Within MACE-MPA-0 (machine-learned potential), Ti5SnGa2O2 (titanium tin gallium oxide) (Amm2) (remark: without LO-TO splitting) is found to have a highest optical phonon frequency at Γ of 412 cm^-1.
Within r2SCAN+rVV10, YFeB (P4/nmm) (+2% biaxial strain in the (001) plane) (remark: doubtful: it relaxed to a cell whose proportions differ from the given one's by over 8%) is found to have an average volume per atom of 16 Å³ per atom.
Within DFT-r2SCAN, Cu1 Gd1 S1 Te1 (R-3m) (uniaxially strained by +1% along [0001]) is found to have a magnetic moment per atom of 1.7 Bohr magnetons per atom.
the Pt-Co-Ni compound PtCoNi (P3m1) was studied in DFT-r2SCAN, where its average volume per atom equals 13 Å³ per atom.
Within PBEsol+DMFT, the Mn-Co-Sn-Pb compound Mn4Co8SnPb3 (Pm-3m) (uniaxially strained by -1.6% along [001]) is found to have a maximum PM-phase persistent d-shell moment of 3.616 Bohr magnetons and a largest instantaneous d-shell moment m_inst of 3.751 Bohr magnetons.
Si3GeC4 (Cm) (Cm order with 38% unlike pairs) was studied in DFT-r2SCAN, where its ΔEf equals -0.2 eV atom⁻¹.
Within evGW0@r2SCAN, Ga4AlInN6 (gallium aluminum indium nitride) (Cmmm) (+1.6% strain along [001], no Poisson relaxation) is found to have a calculated minimum direct band gap of 2.463 eV.
Within DFT-r2SCAN, La3Sb2Te (P-3m1) is found to have an average volume per atom of 35 Å³ per atom.
Within SevenNet-l3i5 (machine-learned potential), UAgSi (uranium silver silicide) (P6_3/mmc) is found to have an elastic tensor component C44 of 68.14 GPa, a polycrystalline Poisson's ratio ν (Hill average) of 0.317, a speed of sound (longitudinal, polycrystalline) of 4.195 km/s, a polycrystalline transverse sound velocity of 2.172 km/s and a θD from the mean sound velocity of 271.5 K.
Within DFT-r2SCAN, LiIrPb2O6 (lithium iridium lead oxide) (R3) is found to have a calculated Eg of 0.0 eV.
Within DFT-r2SCAN, the Co-Cd compound CoCd2 (Fddd) is found to have a magnetic moment per atom of 0.5 Bohr magnetons per atom.
Within DFT-r2SCAN, Cu2HgSnTe4 (copper mercury tin telluride) (Ama2) is found to have an average volume per atom of 30 Å³ per atom.
Within PBEsol+D3, Ca3 Ga3 O14 Sb1 Si2 (P321) (+3% (0001) biaxial strain) is found to have a calculated Eg of 3.3 eV.
Within r2SCAN+D3(BJ), As3 I2 Na1 O4 (Amm2) (P = 8 GPa) is found to have a calculated minimum direct band gap of 1.788 eV.
Al1 Co3 Ge2 Mo2 W1 (Pm) was studied in optPBE-vdW, where its mean density of states in a window of roughly ±0.2 eV centred on EF equals 1.035 states/eV per atom.
Within DD-RSH-CAM, Ag2 Ba1 O3 Se1 Si1 (Cmm2) is found to have a calculated minimum direct band gap of 2.448 eV.
Nb2Co3Ir (R-3m) was studied in DFT-PBEsol, where its mean density of states in a window of roughly ±0.2 eV centred on EF equals 1.540 states/eV per atom.
stannite Cu2CdSiTe4 (-3% (100) biaxial strain) was studied in DFT-PBEsol, where its strain energy equals 10.70 meV per atom and its average in-plane stress (σxx + σyy)/2 (tensile > 0) equals -2.096 GPa.
BaBi2Sc2S7 (barium bismuth scandium sulfide) (R32) was studied in DFT (LDA) (remark: doubtful: it includes the strain energy of another functional's geometry), where its ΔEf equals -1.2 eV atom⁻¹.
Within DFT-r2SCAN, BaPd2S4 (barium palladium sulfide) (P2_1/m) (+1.6% (001) biaxial strain) is found to have a strain energy of 2.603 meV per atom and an average in-plane stress (σxx + σyy)/2 (tensile > 0) of 1.214 GPa.
Within ωB97X, TlYbSe2 (thallium ytterbium selenide) (P6_3/mmc) (remark: 4f levels left out) is found to have a calculated minimum direct band gap of 6.785 eV.
As1 Ba2 Br1 (R-3m) was studied in DFT-PBEsol, where its average volume per atom equals 37 Å³ per atom.
Within HSE12, UWN4 (uranium tungsten nitride) (P4/mmm) (+0.5% (001) biaxial strain) is found to have an average volume per atom of 11 Å³ per atom.
Cl2 Li5 P1 S4 (Amm2) was studied in DFT-PBEsol, where its calculated Eg equals 2.6 eV.
Fe10CoPd (C2/m) (+1% uniaxial strain along [010]) was studied in DFT-PBEsol, where its average volume per atom equals 12 Å³ per atom.
Within DFT-HSE06, ordered Cd0.4Hg0.6S (R3m) (uniaxially strained by -1.2% along [1-100]) is found to have an a-axis length of 4.153 angstrom, a unit-cell parameter c of 51.32 angstrom, a D_calc of 6.358 g/cm3, a mean nearest-neighbour (NN) spacing of 2.555 angstrom, a shortest bond length from Hg to its first coordination sphere of 2.561 angstrom and a largest Hg–ligand distance in the first coordination shell of 2.566 angstrom.
Within HSEsol, CdLaCuAsP (Cm) is found to have a calculated minimum direct band gap of 1.416 eV.
IrCoSi (iridium cobalt silicide) (P4/nmm) was studied in DFT-r2SCAN, where its D_calc equals 12.67 g/cm3, its mean nearest-neighbour (NN) spacing equals 2.310 angstrom, its a-axis length equals 3.539 angstrom, its unit-cell parameter c equals 5.845 angstrom and its average Co-site bond length (12 nearest neighbors) equals 2.498 angstrom.
the Zr-Fe-Co compound ZrFeCo4 (F-43m) (-1.2% (001) biaxial strain) was studied in GAM, where its calculated Eg equals 0.0 eV.
Within r2SCAN+rVV10, C1 F2 O1 S1 (P2_1/c) is found to have an average volume per atom of 15 Å³ per atom.
Within rev-vdW-DF2, As1 Br1 Se1 (P6_3mc) is found to have a lowest zone-centre optic mode frequency (negative when imaginary) of 22.95 cm^-1.
Within GFN1-xTB (tight binding), bcc columbium is found to have an average volume per atom of 19 Å³ per atom. Measurements on Nb (Im-3m) find a volume of 18.07 Å³/atom (diffraction).